Formula & Space group & Case & Theory & Result & experiment \\
\hline
RbB2F7 & C2 & - & r2SCAN & volume per atom 16 A^3/atom & - \\
KYGeS4 & No. 4 & - & HSE06 & calculated VBM–CBM gap 3.5 eV & band gap 3.15 eV \\
gallium arsenate & No. 218 & gap: G0W0 & the Bethe-Salpeter equation (on r2SCAN's bands, from G0W0's gap) & calculated excitation energy of the lowest bright exciton (using the G0W0 quasiparticle gap) 6.67 eV & - \\
Tl4HSCl3 & No. 160 & - & r2SCAN+rVV10 & volume per atom 26 A^3/atom & - \\
strontium tin sulfide (Sr3SnS4) & No. 36 & - & r2SCAN & m*_DOS,e 1.04 m_0; lightest principal electron mass 0.39 m_0; m*e along the heaviest axis 0.53 m_0; CB to CB+1 separation ΔE at the CBM k-point 0.03 eV; hole density-of-states effective mass 0.20 m_0; hole effective mass in the lightest direction 0.19 m_0 & - \\
lithium zinc silicate & No. 7 & - & r2SCAN+rVV10 & volume per atom 10 A^3/atom & - \\
Hf5N4Se4 & No. 10 & temperature: 300 & Boltzmann equation in PET-MAD, on a structure that the potential relaxed and DFT didn't & τ_4ph⁻¹/τ_tot⁻¹ for heat-carrying phonons at T = 300 K (machine-learned potential, Boltzmann equation) 4 %; Λ50 at 300 K (phonon BTE, MLIP) 37.3 nm & - \\
HoTl4In5 & Cmmm & - & r2SCAN & volume per atom 28 A^3/atom & - \\